First-principles data

LaCrGe<sub>3</sub> (P6<sub>3</sub>/mmc, No. 194), -2% (0001) biaxial strain by LDA -> density of states within about 0.2 eV of the Fermi level 0.385 states/eV per atom, spin polarisation near the Fermi level -57.95 %, largest spin moment on one atom 1.203 μB; vs experiment: unstrained LaCrGe3 (hexagonal perovskite, P63/mmc): ordered moment 1.4 μB (for Cr, 5 K, neutron powder diffraction)
ordered Al<sub>0.25</sub>Ga<sub>0.75</sub>P (P-43m, No. 215) by GGA-PBEsol -> lowest optical phonon at the zone centre (negative if imaginary) 96.32 cm⁻¹, mean electronic relative permittivity 10.02, long-wavelength refractive index (mean over directions) 3.165, birefringence (extraordinary less ordinary index) 0.000
Mn<sub>4</sub>As<sub>2</sub>P (Cmcm, No. 63) by GGA-PBE -> magnetic moment 1.29 μB per atom
ordered W<sub>0.5</sub>Mo<sub>0.5</sub>S<sub>2</sub>, 2D sheet, uniaxial strain of +1.5% in the sheet plane, transverse to the shortest primitive vector, no Poisson relaxation by GGA-PBEsol -> mean distance to the nearest neighbour 2.403 Å, height between the outermost atoms 3.451 Å, shortest distance from Mo to its first shell of neighbours 2.374 Å, longest distance from Mo to its first shell of neighbours 2.765 Å
ordered In<sub>0.5</sub>Ga<sub>0.5</sub>S<sub>0.25</sub>Se<sub>0.75</sub>, 2D sheet, biaxial in-plane strain ε = -1.5% by RPBE -> computed smallest direct gap 2.103 eV
delta2-molybdenum mononitride, pressurized to 10 GPa by PBEsol+SOC -> density of states within about 0.2 eV of the Fermi level 0.469 states/eV per atom, mean Fermi velocity 6.916 10⁵ m/s
Sr<sub>3</sub>ZrHf<sub>2</sub>O<sub>9</sub> (P4/mmm, No. 123), keeping the Sr<sub>3</sub>ZrTi<sub>2</sub>O<sub>9</sub> lattice by GGA-PBE -> computed band gap 3.55 eV
zinc(II) oxide (P4/mmm, No. 123) by rVV10 -> volume 14.4 Å³ per atom; vs experiment: ZnO (P63mc): volume 11.90 Å³/atom (293 K, diffraction)
copper(II) oxide, 2D sheet by GGA-PBEsol -> density of states within about 0.2 eV of the Fermi level 0.646 states/eV per atom, mean in-plane Young's modulus of the sheet 162.6 N/m
Cs4TiSnCl12 (P4/mmm) by GGA-PBEsol (remark: doubtful) -> hole mass (harmonic mean over directions) 2.345 m_e
LaTi<sub>2</sub>SbO<sub>6</sub> (Cm, No. 8), pressurized to 16 GPa by GGA-PBEsol -> longest distance from Sb to its first shell of neighbours 2.291 Å, change in volume -9.324 %
ordered TiSSe<sub>0.25</sub>Te<sub>0.75</sub> (Pm, No. 6) by PBE+D3(BJ) -> volume 22.1 Å³ per atom
HfZr3O8 (Amm2), -3% biaxial strain in the (001) plane by HSE06@PBE -> computed band gap 6.41 eV
CdZnGeO4 (Pmma), on the lattice of CdZnSnO4 by HSEsol -> computed band gap 1.63 eV
ordered In<sub>1.5</sub>Ga<sub>0.5</sub>O<sub>3</sub> (R3, No. 146), +1.12% [0001]/[11-20] shear strain by PBE0@PBE -> computed smallest direct gap 3.401 eV
cadmium(II) iodide (R-3m, No. 166) by rVV10 -> computed smallest direct gap 2.055 eV; vs experiment: CdI2 (P63mc): smallest direct gap 3.8 eV (at an unstated temperature, by optical reflectivity, on a single crystal)
NdFe6SnGe5 (Cmcm) by GGA-PBE -> formation energy -0.21 eV per atom
B<sub>2</sub>NAs (C2/m, No. 12), -2% (001) biaxial strain by vdW-DF-C09 (remark: doubtful) -> density of states within about 0.2 eV of the Fermi level 0.118 states/eV per atom
Ba<sub>2</sub>TiRuO<sub>6</sub> (P4/mmm, No. 123), keeping the Sr<sub>2</sub>TiRuO<sub>6</sub> lattice by r2SCAN+rVV10 (remark: doubtful) -> spin polarisation near the Fermi level -67.40 %, largest spin moment on one atom 1.399 μB
Ag<sub>2</sub>HfMoF<sub>12</sub> (Cmmm, No. 65), pressurized to 6 GPa by rev-vdW-DF2 (remark: doubtful) -> lattice constant b 6.757 Å, change in volume -16.19 %
TaWN<sub>2</sub> (Pmm2, No. 25), +1.5% (100) biaxial strain by GGA-PBE -> longest distance from W to its first shell of neighbours 2.230 Å, strain normal to the (100) plane -0.797 %
Sr<sub>3</sub>HfMn<sub>2</sub>O<sub>9</sub> (P4mm, No. 99), -0.75% (001) biaxial strain by r²SCAN -> density of states within about 0.4 eV of the Fermi level 0.276 states/eV per atom, largest spin moment on one atom 2.766 μB, energy relative to the unstrained cell 1.681 meV/atom, mean in-plane stress, positive in tension -2.652 GPa
KLaSn<sub>2</sub>O<sub>6</sub> (I-42m, No. 121) by SevenNet-l3i5 (machine-learned potential) -> volume 13.7 Å³ per atom
ordered Hf<sub>1.5</sub>Ti<sub>1.5</sub>C<sub>2</sub> (P3m1, No. 156), pressurized to 16 GPa by WC -> density of states within about 0.2 eV of the Fermi level 0.385 states/eV per atom
hexagonal dicobalt germanide (P6<sub>3</sub>/mmc, No. 194), pressurized to 5 GPa by rev-vdW-DF2 -> density of states within about 0.2 eV of the Fermi level 1.038 states/eV per atom
ReAl6 (Cmcm), +1.6% uniaxial strain along [100] by PET-OMAD-S (machine-learned potential) -> energy relative to the unstrained cell 2.242 meV/atom, uniaxial stress, positive in tension 2.757 GPa
Pd<sub>2</sub>FeCo (Pmm2, No. 25) by LAK -> density of states within about 0.2 eV of the Fermi level 0.602 states/eV per atom, mean Fermi velocity 4.025 10⁵ m/s, spin polarisation near the Fermi level -62.49 %, largest spin moment on one atom 3.283 μB
Al<sub>2</sub>Au (I4/mcm, No. 140), biaxially strained by +2.25% in the (110) plane, cell otherwise fixed by GGA-PBE -> density of states within about 0.2 eV of the Fermi level 0.367 states/eV per atom
GeBi2Se2Te2 (I-4m2) by PET-MAD-S 1.6 (machine-learned potential) -> formation energy -0.12 eV per atom
GeSSe (P3m1) by rev-vdW-DF2 (remark: without LO-TO splitting) -> highest zone-center phonon 333 cm⁻¹
BaSnS<sub>2</sub> (R-3m, No. 166), keeping the PbSnS<sub>2</sub> lattice by GGA-PBE -> shear modulus (Hill average) 28.65 GPa, Young's modulus (Hill average) 76.19 GPa, elastic constant C11 110.2 GPa, elastic constant C12 42.89 GPa, elastic constant C13 67.40 GPa
TaNb<sub>2</sub>N<sub>3</sub> (Cm, No. 8) by LAK (remark: doubtful: it includes the strain energy of another functional's geometry) -> formation energy -1.27 eV per atom